Calculated properties

- YInNa2I6 in R3: PET-OMAD-S (machine-learned potential) shear modulus (VRH average) 4.50 GPa, Hill-averaged Young's modulus 12.12 GPa, single-crystal elastic constant C11 18.17 GPa, single-crystal elastic constant C12 10.28 GPa, single-crystal elastic constant C13 10.80 GPa, single-crystal elastic constant C33 18.74 GPa
- zinc-blende MgSe in F-43m, under biaxial strain of -1.2% in the (111) plane: r2SCAN+D3(BJ) volume 25.5 Å³ per atom
- brownmillerite In2Sr2O5, -1.6% [100] uniaxial strain: r²SCAN E_strain 1.304 meV atom⁻¹, tension-positive uniaxial stress -1.677 GPa
- Al2Ir3Ta in P4/mmm: optPBE-vdW density of states within about 0.2 eV of the Fermi energy 0.274 states/eV per atom
- ordered Ga0.75Al0.25P0.25As0.75 in Pmm2, under biaxial strain of +0.5% in the (001) plane: GFN1-xTB (tight binding) E_strain 0.300 meV atom⁻¹, ⟨σ_∥⟩ (tension positive) 0.412 GPa
- Al4Cu2Ag in Cmmm: PBEsol density of states within about 0.2 eV of the Fermi energy 0.303 states/eV per atom, shear modulus (VRH average) 15.15 GPa, Hill-averaged Young's modulus 43.39 GPa, polycrystalline Poisson's ratio ν (Hill average) 0.432, v_L (polycrystal) 4.857 km/s, shear sound speed (polycrystalline) 1.677 km/s
- InSe in C2/m: HSE06+D3 (remark: without LO-TO splitting) highest-frequency Γ mode without LO–TO splitting 228 cm^-1 [expt.: InSe (gamma (layered), R3m): highest zone-centre phonon 227 cm⁻¹ (Raman)]
- BaSrAsI in R3m: r²SCAN (remark: doubtful) m_h* (harmonic average over directions) 0.880 mₑ
- chalcopyrite CdSiP2: PBEsol (remark: without LO-TO splitting) highest-frequency Γ mode without LO–TO splitting 476 cm^-1
- TaAs in Immm, using the TaSi cell parameters: AM05 density of states within about 0.2 eV of the Fermi energy 0.581 states/eV per atom, average v_F 5.192 10⁵ m/s
- cubic Rb2TeBr6, using the Cs2TeBr6 cell parameters: PBEsol+SOC m_h* (harmonic average over directions) 2.048 mₑ
- SrMgF2 in R-3m: PBEsol single-crystal elastic constant C13 31.38 GPa, single-crystal elastic constant C33 94.81 GPa, single-crystal elastic constant C44 20.09 GPa, polycrystalline Poisson's ratio ν (Hill average) 0.408
- TlK2RbCl4 in P2/m: PBEsol volume 31.8 Å³ per atom
- ordered Ge0.75Sn0.25Te in I-42m: rVV10 density of states within about 0.2 eV of the Fermi energy 0.458 states/eV per atom
- RhPdY2 in P4/mmm: HSE06 (remark: doubtful: it includes the strain energy of another functional's geometry) ΔH_f -1.03 eV atom⁻¹
- Ca2Mn4N2AsP in Amm2: r²SCAN (remark: not the ground state) net spin moment 1.13 Bohr magnetons per atom
- CuPt5Mg2 in I4/mmm: EAM (force field) (remark: without LO-TO splitting) highest-frequency Γ mode without LO–TO splitting 415 cm^-1
- NiYSiN in P4/nmm: TPSS density of states within about 0.2 eV of the Fermi energy 0.378 states/eV per atom
- GaMg2PN4 in Pmn21, under biaxial strain of +1.6% in the (001) plane: r2SCAN+D3(BJ) volume 11.1 Å³ per atom
- MoP in Fm-3m: HSE06 (remark: doubtful: it includes the strain energy of another functional's geometry) relative energy E_rel vs. the WC-type polymorph 828.2 meV atom⁻¹
- scheelite-type WBaO4: PBEsol volume 16.4 Å³ per atom
- AgMgAsO4 in Cmcm: r²SCAN (remark: doubtful) m_h* (harmonic average over directions) 2.345 mₑ
- NbScGe in P4/nmm: PBEsol+DMFT largest screened d-shell local moment in the paramagnetic phase 0.123 μ_B, instantaneous d-shell moment (maximum over sites) 1.723 μ_B, mass enhancement factor 1.040
- TiBaF6 in R-3m, +2.4% [11-20] uniaxial strain: r2SCAN+D3(BJ) static k value 10.5